First-principles data

PBE run on Chevrel phase Mo₆CaS₈ (remark: doubtful) finished: density of states within about 0.4 eV of the Fermi energy = 0.482 states/eV per atom
PBE run on monoclinic Li₂TaNbO₆ (C2, no. 5), -0.75% (001) biaxial strain finished: mean atomic volume = 12.3 Å^3/atom
GW (G0W0@PBEsol) run on tetragonal Sr₂ZrTiO₆ (P4/mmm, no. 123) finished: calculated band gap = 3.94 eV
LDA run on trigonal Mg₂CuO₃ (P-3m1, no. 164) finished: net spin moment = 0.17 μ_B/atom
GFN1-xTB (tight binding) run on CuPt-ordered Ga2PAs (R3m), +1.5% uniaxial strain along [11-20] finished: mean atomic volume = 23.3 Å^3/atom
PBE run on monoclinic Ti₂ZrMoC₄ (C2/m, no. 12), -1% (001) biaxial strain finished: density of states within about 0.2 eV of the Fermi energy = 0.343 states/eV per atom, energy difference ΔE with respect to the unstrained lattice = 4.202 meV atom⁻¹, average in-plane normal stress (+ tensile, − compressive) = -6.013 GPa
LDA run on PbZnSSe (P3m1) finished: hole effective mass (harmonic mean over directions) = 0.705 m₀
PBEsol run on LaAu (Cmcm) finished: mean atomic volume = 26.6 Å^3/atom
PBEsol run on CaCu5-type LaCo5 (P6/mmm), +2.4% biaxial strain in the (11-20) plane, other dimensions held finished: net spin moment = 1.15 μ_B/atom; vs observed: unstrained LaCo5 (P6/mmm): saturation moment per atom 1.22 μB
rev-vdW-DF2 run on monoclinic TaMoSe₄ (P2/m, no. 10) finished: ρ = 7.796 g/cm3, mean distance to the closest neighbouring atom = 2.574 Å, unit-cell parameter a = 5.865 Å, b lattice parameter = 3.396 Å, lattice parameter c = 6.341 Å, β (conventional cell) = 90.25 degrees
SevenNet-0 (machine-learned potential) run on cubic perovskite YAlO3 (Pm-3m) finished: VRH shear modulus G = 111.8 GPa, Hill-averaged Young's modulus = 282.1 GPa, single-crystal elastic constant C11 = 349.7 GPa, single-crystal elastic constant C12 = 120.8 GPa, single-crystal elastic constant C44 = 110.1 GPa, νH = 0.261
PBE run on WMo (R-3m), at 3 GPa finished: mean atomic volume = 16.2 Å^3/atom
AM05 run on orthorhombic WP finished: density of states within about 0.2 eV of the Fermi energy = 0.397 states/eV per atom
PET-OMAD-S (machine-learned potential) run on monoclinic SnGe₂Si₃N₈ (Pm, no. 6) finished: θD from the mean sound velocity = 590.0 K
PBE run on SrCaMn2Bi4 (P4mm), +2.4% uniaxial strain along [100], other dimensions held (remark: not the ground state; doubtful) finished: density of states within about 0.2 eV of the Fermi energy = 0.700 states/eV per atom
r2SCAN+rVV10 run on tetragonal BaSrPb₂O₆ (P4mm, no. 99) finished: density of states within about 0.2 eV of the Fermi energy = 0.150 states/eV per atom
PBE+D3(BJ) run on tetragonal MgGeO₃ (P4mm, no. 99) finished: mean atomic volume = 11.4 Å^3/atom; vs observed: MgGeO3 (C2/c): volume 10.88 Å³/atom (293 K, diffraction)
r2SCAN+rVV10 run on SnO (Pmn21) finished: mean atomic volume = 18.9 Å^3/atom; vs observed: SnO (P4/nmm): volume 17.46 Å³/atom (diffraction)
PBE run on cubic ordered Sn₀.₈₇₅Ge₀.₁₂₅ (P-43m, no. 215) finished: density of states within about 0.2 eV of the Fermi energy = 0.086 states/eV per atom, VRH shear modulus G = 21.71 GPa, Hill-averaged Young's modulus = 54.84 GPa, single-crystal elastic constant C11 = 59.40 GPa, single-crystal elastic constant C12 = 28.11 GPa, single-crystal elastic constant C44 = 27.04 GPa
rev-vdW-DF2 run on trigonal Hf₂S₂SeTe (P3m1, no. 156), in the Mo₂S₂SeTe lattice finished: mean distance to the closest neighbouring atom = 2.574 Å, mean distance between the hafnium site and the 6 closest atoms = 2.629 Å
r²SCAN run on orthorhombic Si₃NbC₄ (Cmmm, no. 65) finished: mean atomic volume = 9.2 Å^3/atom
PET-MAD-S 1.6 (machine-learned potential) run on KSr2AsCl2 (P-6m2) finished: B0 = 26 GPa
r2SCAN+rVV10 run on tetragonal ordered In₀.₅Al₀.₅N (I-42d, no. 122) (remark: doubtful: it includes the strain energy of another functional's geometry) finished: structural energy difference relative to the Pmc21 form = -5.49 meV atom⁻¹
PBEsol run on orthorhombic Ti₃NbCo₁₂ (Cmmm, no. 65) finished: mean atomic volume = 11.1 Å^3/atom